{"compound": "tungsten molybdenum nitride (W6MoN7)", "space_group": "Cm", "system": "neutral N vacancy (site 5 of 7), 42-atom cell, chemical potentials of the pure elements", "method": "DFT-PBE", "defect formation energy [eV]": -0.49}
{"compound": "NbMoAl10", "space_group": "P312", "system": "neutral Al vacancy (site 3 of 5), 36-atom cell", "method": "DFT-PBEsol", "density of states within about 0.4 eV of the Fermi level [states/eV per atom]": 0.338}
{"compound": "InGaS3", "space_group": "R32", "system": "(10-10) surface, 7.3 Å film", "method": "HSE06@PBE", "theoretical smallest direct gap [eV]": 2.453, "experimental value": "bulk InGaS3 (P61): band gap 2.73 eV (imaging spectroscopic ellipsometry)"}
{"compound": "Ge3Si3N8", "space_group": "Pm", "system": "neutral Si vacancy (site 3 of 3), 28-atom cell, chemical potentials of the pure elements", "method": "DFT-r2SCAN", "defect formation energy [eV]": 11.40}
{"compound": "intermetallic HfCo2", "space_group": "Fd-3m", "system": "Fe substitutional on Co, substitution level 1/16", "method": "DFT-PBEsol", "substitution energy [eV]": 0.13}
{"compound": "Ge2STe", "space_group": "Cm", "system": "neutral Te vacancy, 36-atom cell", "method": "DFT-PBE", "mean outward shift of the defect site's first shell of neighbours [Å]": -0.479, "largest shift of a host atom [Å]": 0.934}
{"compound": "GdInN2", "space_group": "R-3m", "method": "DFT-r2SCAN", "hole mass (harmonic mean over directions) [m_e]": 0.610, "largest spin moment on one atom [μB]": 6.752}
{"compound": "Fe2CoPt", "space_group": "Immm", "system": "(010) surface, 6.4 Å film", "method": "DFT (LDA)", "work function [eV]": 5.38}
{"compound": "Cd3Br4Cl2", "space_group": "P-1", "system": "sheet, 2 layers", "method": "HSE06@PBE", "ionization potential [eV]": 8.12}
{"compound": "scandium indium nitride (ScInN2)", "space_group": "R-3m", "method": "PET-OMat-S (machine-learned potential)", "elastic constant C44 [GPa]": 74.37, "Poisson's ratio (Hill average)": 0.273, "longitudinal speed of sound in a polycrystal [km/s]": 6.899, "transverse speed of sound in a polycrystal [km/s]": 3.856, "elastic Debye temperature [K]": 554.0}
{"compound": "GeSb2Se2Te2", "space_group": "R3m", "method": "vdW-DF-cx", "theoretical widest gap near the Fermi level [eV]": 0.322, "theoretical gap between filled and empty levels [eV]": 0.322}
{"compound": "intermetallic Al2Cu", "space_group": "P-3m1", "method": "DFT-r2SCAN", "lattice constant a [Å]": 2.820, "lattice constant c [Å]": 6.203}
{"compound": "niobium manganese carbide (NbMnC)", "space_group": "Pnc2", "method": "DFT-PBEsol", "lattice constant a [Å]": 5.100, "lattice constant b [Å]": 4.613, "lattice constant c [Å]": 5.921}
{"compound": "tantalum sulfide (Ta2S5)", "space_group": "Pmmn", "system": "(010)-oriented surface, film thickness 7.5 Å", "method": "WC", "theoretical band gap [eV]": 0.00}
{"compound": "Sn3SiC4", "space_group": "P-43m", "method": "DFT-PBEsol", "hole mass (harmonic mean over directions) [m_e]": 0.496, "shear modulus (Hill average) [GPa]": 101.9, "Young's modulus (Hill average) [GPa]": 250.5, "highest zone-centre vibration of the computed cell [cm⁻¹]": 691.3, "energy of mixing from SiC and SnC in the F-43m structure [meV/atom]": 61.16, "Poisson's ratio (Hill average)": 0.229}
{"compound": "sodium chromium selenide (NaCrSe2)", "space_group": "R-3m", "system": "(11-20)-oriented surface, film thickness 5.5 Å", "method": "DFT-r2SCAN", "surface energy [J/m²]": 0.80}
{"compound": "Ge5SSe2Te2", "space_group": "Cm", "method": "optB88-vdW", "hole mass (harmonic mean over directions) [m_e]": 0.085}
{"compound": "ScGaN2", "space_group": "P3m1", "system": "(11-20) surface, 6.8 Å film", "method": "DFT-PBE", "electron affinity [eV]": 2.51}
{"compound": "thortveitite-type indium digermanate", "space_group": "C2/m", "method": "optB88-vdW", "theoretical smallest direct gap [eV]": 1.720, "experimental value": "band gap 4.43 eV"}
{"compound": "Zn3STe2", "space_group": "Cm", "system": "(010)-oriented surface, film thickness 12.6 Å", "method": "HSE06@PBE", "theoretical band gap [eV]": 2.21}
{"compound": "RhGe (rhodium monogermanide)", "space_group": "Pnma", "system": "(001)-oriented surface, film thickness 12.9 Å", "method": "DFT-PBEsol", "density of states within about 0.2 eV of the Fermi level [states/eV per atom]": 0.433}
{"compound": "intermetallic YHf2Zr", "space_group": "Pmm2", "system": "W substitutional on Hf (next to 6 Hf, 2 Y and 4 Zr), with 12.5% tungsten", "method": "DFT-PBEsol", "density of states within about 0.4 eV of the Fermi level [states/eV per atom]": 1.044}
{"compound": "BaAu5", "space_group": "P6/mmm", "system": "Sr substituting for Ba, 1 in 6", "method": "DFT-r2SCAN", "remark": "doubtful", "density of states within about 0.4 eV of the Fermi level [states/eV per atom]": 0.340}
{"compound": "MoTeSe", "system": "2D sheet", "method": "SCAN", "remark": "doubtful", "electron affinity [eV]": 3.99}
{"compound": "β-GaS", "space_group": "P63/mmc", "system": "sheet, 4 layers", "method": "DFT (LDA)", "mean electron mass [electron masses]": 0.49}
{"compound": "HfZrO4 (hafnium zirconate)", "space_group": "Cmmm", "system": "(100)-oriented surface, film thickness 13.7 Å", "method": "MACE-MPA-0 (machine-learned potential)", "surface energy [J/m²]": 0.80}
{"compound": "2H-molybdenum(IV) sulfide", "space_group": "P6_3/mmc", "system": "Fe substitutional on Mo, +0.75% biaxial strain in the (0001) plane, 1/8 doping", "method": "DFT-PBE", "remark": "doubtful: it includes the strain energy of another functional's geometry", "substitution energy [eV]": 2.89}
{"compound": "strontium calcium zinc nitride (SrCaZnN2)", "space_group": "Cmcm", "method": "optB88-vdW", "energy of formation [eV per atom]": -0.86}
{"compound": "HfZrBr2Cl6", "space_group": "P1", "method": "MACE-MPA-0+D3(BJ) (machine-learned potential)", "bulk modulus [GPa]": 13}
{"compound": "intermetallic Fe3Co2Ni", "space_group": "P-3m1", "system": "Pt substitutional on Ni, substitution level 1/6", "method": "DFT-PBE", "lattice constant a [Å]": 4.038, "lattice constant c [Å]": 4.960, "mean distance from the doped site to its 8 nearest neighbours [Å]": 2.562, "change in volume per atom [%]": 1.441}
{"compound": "lithium vanadium tungsten oxide (Li2VWO4)", "space_group": "P-1", "method": "DFT-r2SCAN", "lattice constant a [Å]": 2.774, "lattice constant b [Å]": 4.758, "lattice constant c [Å]": 5.463, "density [g/cm³]": 7.521, "mean distance to the nearest neighbour [Å]": 2.035, "mean distance from W to its 6 nearest neighbours [Å]": 2.092}
{"compound": "Sn2WMoS8", "space_group": "Pmm2", "system": "Sb substituting for Sn (site 1 of 2), 1 in 4", "method": "r2SCAN+SOC", "remark": "doubtful: it includes the strain energy of another functional's geometry", "substitution energy [eV]": 0.31}